Compound	Space group	Case	measured	Functional	Remark	Result
Sr2CN2ClBr	Cm	-	-	HSE06 hybrid DFT	-	calculated maximum gap around the Fermi energy 5.332 eV; calculated E_gap (HOMO-LUMO) 5.332 eV
alpha-vanadium pentoxide	Pmmn	manganese incorporated on the vanadium sublattice, on 1 of 8 sublattice sites	undoped V2O5 (Pmmn): band gap = 2.23 eV	HSE06 hybrid DFT	doubtful	calculated maximum gap around the Fermi energy 2.835 eV
monoclinic Ga₃AlP₂Sb₂	Pm	neutral phosphorus-on-antimony antisite (next to 4 Ga), calculated in a cell of 32 atoms	-	M06-HF	-	calculated maximum gap around the Fermi energy 5.075 eV; calculated E_gap (HOMO-LUMO) 5.075 eV
ferroelectric LiTaO3	R3c	Pb substituting for Ta, 1 in 8	undoped LiTaO3 (R3c): band gap = 4.7 eV	MGGAC	-	calculated maximum gap around the Fermi energy 3.520 eV; calculated E_gap (HOMO-LUMO) 0.000 eV
orthorhombic CdHgS₂	Pna2₁	phosphorus incorporated on the sulfur sublattice (site 2 of 2), on 1 of 16 sublattice sites	-	r2SCAN+SOC	-	calculated maximum gap around the Fermi energy 0.625 eV; calculated E_gap (HOMO-LUMO) 0.000 eV
Ba5Au2O8	I4/mmm	-	-	GGA-PBEsol	-	calculated maximum gap around the Fermi energy 1.254 eV; calculated E_gap (HOMO-LUMO) 1.254 eV
orthorhombic Sc₂GaAl₂N₅	Imm2	neutral native gallium interstitial, calculated in a cell of 50 atoms	-	GGA-PBEsol	doubtful	calculated maximum gap around the Fermi energy 0.830 eV
CuAu-ordered copper indium sulfide	P-4m2	phosphorus incorporated on the indium sublattice, on 1 of 8 sublattice sites	undoped CuInS2 (chalcopyrite, I-42d): band gap = 1.53 eV (single crystal, 300 K, spectroscopic ellipsometry)	B3LYP	-	calculated maximum gap around the Fermi energy 1.534 eV; calculated E_gap (HOMO-LUMO) 1.534 eV
rhombohedral SrNi₂V₂O₈	R-3	sulfur incorporated on the oxygen sublattice (4-fold site), on 1 of 32 sublattice sites	-	HSE06 hybrid DFT	-	calculated maximum gap around the Fermi energy 3.915 eV; calculated E_gap (HOMO-LUMO) 3.915 eV; total magnetic moment per cell 0.000 μB; maximum spin magnetic moment on a single atom 1.736 μB
rhombohedral Ga₆AlSb₇	R3	-	-	HSE06 hybrid DFT	-	calculated maximum gap around the Fermi energy 0.948 eV; calculated E_gap (HOMO-LUMO) 0.948 eV
tetragonal barium stannate	P4/mmm	neutral oxygen monovacancy (site 1 of 2), biaxially strained by -3% in the (001) plane, cell of 30 atoms	undoped BaSnO3 (perovskite, Pm-3m): band gap = 3.1 eV	HSE06@PBE	-	calculated maximum gap around the Fermi energy 1.795 eV; calculated E_gap (HOMO-LUMO) 1.795 eV
BiIn2SbTe6	-	sheet	-	HSE06 hybrid DFT	-	calculated maximum gap around the Fermi energy 0.705 eV; calculated E_gap (HOMO-LUMO) 0.705 eV